With r2SCAN, we obtain for tetragonal BaAuAl (No. 129) a zz component of the Au electric-field-gradient tensor in its principal axis system of 6.02 ×10²¹ V/m² and a gold electric field gradient (EFG) asymmetry parameter of 0.00. With r2SCAN, we obtain for orthorhombic LuNpON (No. 51) an average Lu Bader charge of 1.92 e, an average Np Bader charge of 1.43 e, an average O Bader charge of -1.46 e and an average N Bader charge of -1.88 e. Calculations on orthorhombic Sr2MnAs2 (No. 36) with r²SCAN with spin–orbit coupling yield a Mn orbital magnetic moment (spin quantization axis along c) of 0.016 μ_B and a Mn orbital magnetic moment (spin quantization axis along [−0.05 1 0]) of 0.015 μ_B. Calculations on tetragonal LaRhP (No. 109) with r2SCAN yield a single-axis rms displacement u_rms (La, 298 K) of 0.087 Å, a single-axis rms displacement u_rms (Rh, 298 K) of 0.088 Å and a single-axis rms displacement u_rms (P, 298 K) of 0.086 Å. With r2SCAN, we obtain for the 193Ir Mössbauer parameters of tetragonal NdIrSi3 (No. 107) an Ir Mössbauer ΔE_Q of -1.56 mm/s, a zz component of the Ir electric-field-gradient tensor in its principal axis system of -10.1 ×10²¹ V/m² and an iridium electric field gradient (EFG) asymmetry parameter of 0.00. With r²SCAN with HSE06 band edges, we obtain for a sulfur substitutional on oxygen in orthorhombic WO3 (No. 60) (8d: 0.22, 0.49, 0.01) (remark: further charges may be stable) a (0/+4) charge transition level below the CBM of 0.41 eV. In the lab, Rh2CuSn (Fm-3m) shows a volume of 14.51 Å³/atom (diffraction). With MS2, we obtain for Heusler Rh2CuSn (Fm-3m) a V/N of 14 A^3/atom. Calculations on Fd-3m Si(100) on P4/nmm BiOF(001) with r²SCAN+rVV10 with HSE06 band edges (remark: this method missed its lab check) yield a conduction-band offset (film minus the substrate) of 0.84 eV. With r²SCAN+rVV10, we obtain for trigonal ZnS2O6F2 (No. 147) (at a temperature of 300 K) a κ_ph ∥ a of 2.5 W/(m·K), a lattice thermal conductivity along the b axis of 2.5 W/(m·K) and a κ_L along c of 0.83 W/(m·K). Calculations on orthorhombic Sr2LaWN4 (No. 31) with r2SCAN yield a nearest-neighbour W–N distance of 1.85 Å, a nearest-neighbour La–N distance of 2.30 Å and a nearest-neighbour Sr–N distance of 2.48 Å. With r2SCAN, we obtain for GdIr3B2 (P6/mmm) an Ir NQCC (absolute value) of 114 MHz, a highest Ir NQR frequency of 57.3 MHz, a zz component of the B electric-field-gradient tensor in its principal axis system of 0.12 ×10²¹ V/m², a B NQCC (absolute value) of 0.118 MHz and a highest B NQR frequency of 0.059 MHz. With r2SCAN, we obtain for the 197Au Mössbauer parameters of trigonal BaLaAu2Sn2 (No. 164) an Au Mössbauer ΔE_Q of 3.50 mm/s, a zz component of the Au electric-field-gradient tensor in its principal axis system of 33.0 ×10²¹ V/m² and a gold electric field gradient (EFG) asymmetry parameter of 0.00.